Computed values

MgAgCl3 (R-3) (+4.5% biaxial strain in the (0001) plane, other dimensions held) was studied in r2SCAN0, where its calculated bandgap equals 5.70 eV. Ar (Pm-3n) was studied in HSE06+D3, where its calculated bandgap equals 9.97 eV. In the lab, Ar (Fm-3m) shows a band gap of 14.16 eV (limit of the j=3/2 exciton series).